r2SCAN+D4 gives CsCl-type LaHg [Pm-3m, #221] a density of states within about 0.2 eV of the Fermi energy of 1.402 states/eV per atom and an average Fermi velocity of 3.142 10⁵ m/s.
MACE-MPA-0 (machine-learned potential) predicts that Ba3ZrHf2O9 [P-3m1, #164] has a min. optical phonon freq. at Γ (imag. as negative) of 84.72 cm^-1.
MACE-MPA-0 (machine-learned potential) predicts that Li4Co4PAs3 [Amm2, #38] has a B_0 of 62 GPa.
DFT (PBE) gives Sr2ZrSnO6 [C2/m, #12] a mean bond length between the Zr site and its 6 nearest neighbours of 2.094 Å.
PBE+D3(BJ) gives TeSe [P3_221, #154] (biaxial ε_∥ = -1.6%, (0001) plane) a strain energy of 2.038 meV/atom and a direction-averaged in-plane stress σ_ip (positive for tension) of -0.720 GPa.
PBE+D3(BJ)-ATM gives NiAs-type VP [P63/mmc] a formation energy of -0.92 eV per atom. As measured, VP (P63/mmc) has a formation enthalpy of -255.2 kJ/mol (298 K).
DFT (PBEsol) predicts that Si6C4SnGe [P1, #1] (biaxial ε_∥ = -0.5%, (001) plane) (remark: doubtful: it relaxed to a cell whose proportions differ from the given one's by over 8%) has a density of states within about 0.4 eV of the Fermi energy of 0.199 states/eV per atom, a strain energy of 0.608 meV/atom and a direction-averaged in-plane stress σ_ip (positive for tension) of -1.299 GPa.
DFT (r2SCAN) gives HfZrGe2O8 [C222, #21] (remark: doubtful: it includes the strain energy of another functional's geometry) a formation energy of -2.65 eV per atom.
AM05 predicts that Ge3C2S2 [P3, #143] (biaxial ε_∥ = +2%, (0001) plane) has a theoretical band gap E_g of 0.00 eV.
revPBE gives fluorite-type NiSi2 (-1% uniaxial deformation along [001]) a min. optical phonon freq. at Γ (imag. as negative) of 301.2 cm^-1.
PBE0@PBE predicts that an isolated sheet of WMoS4 has a valence band maximum below the vacuum level of 6.43 eV.
PBE+D3(BJ) predicts that CaAgAs [P-62m, #189] (biaxial ε_∥ = -0.8%, (0001) plane) has a strain energy of 1.103 meV/atom and a direction-averaged in-plane stress σ_ip (positive for tension) of -1.076 GPa.
DFT (PBEsol) gives ZrO2 [Pca2_1, #29] (-1.2% uniaxial deformation along [100]) a strain energy of 1.539 meV/atom and an applied uniaxial stress (σ > 0 for tension) of -3.682 GPa.
MACE-MPA-0 (machine-learned potential) gives CsH2AsO4 [P2_1, #4] a min. optical phonon freq. at Γ (imag. as negative) of 23.02 cm^-1.
DFT (PBE) gives YAlO3 [R32, #155] a cell volume per atom of 11.6 A^3/atom. In experiments on YAlO3 (P63/mmc), the volume is 12.34 Å³/atom (diffraction).
HSE06@PBE predicts that In5AlN6 [R3, #146] has a theoretical band gap E_g of 1.04 eV.
DFT (r2SCAN) gives cubic VO a cell volume per atom of 9.1 A^3/atom. In the lab, it shows a volume of 8.57 Å³/atom (diffraction).
DFT (PBE) predicts that cubic PbZrO3 [Pm-3m, #221] has a theoretical band gap E_g of 2.29 eV.
SevenNet-l3i5 (machine-learned potential) gives CoAgCu4 [Pm, #6] a formation energy of 0.14 eV per atom.
DFT (LDA) predicts that SiC [P-6m2, #187] has a B_0 of 207 GPa. In the lab, SiC (phase not stated) shows a bulk modulus of 214 GPa (polycrystal, ultrasonic).
HSE06@PBE gives Al4PAs3 [Pmm2, #25] ((001)-plane biaxial strain: +2.25%, cell clamped out of plane) a theoretical lowest direct band-gap energy E_dir of 2.043 eV.
DFT (PBEsol) gives Pb2CaCl6 [I4/mmm] an effective mass of electrons of 0.74 mₑ.
r2SCAN+D3(BJ) gives HfZrSe3Te [P3m1, #156] (biaxial ε_∥ = -1.5%, (0001) plane) a unit cell dimension a of 3.756 Å, a c lattice constant of 12.77 Å, a volumetric mass density of 6.750 g cm⁻³, an average nearest-neighbor distance ⟨d_NN⟩ of 2.699 Å, a shortest Se–neighbor distance in the first coordination shell of 2.638 Å and a largest Se–ligand distance in the first coordination shell of 2.686 Å.
DFT (PBE) predicts that GaSbTe3 [Cc, #9] (remark: doubtful) has a hole eff. mass (directional harmonic avg.) of 0.900 mₑ.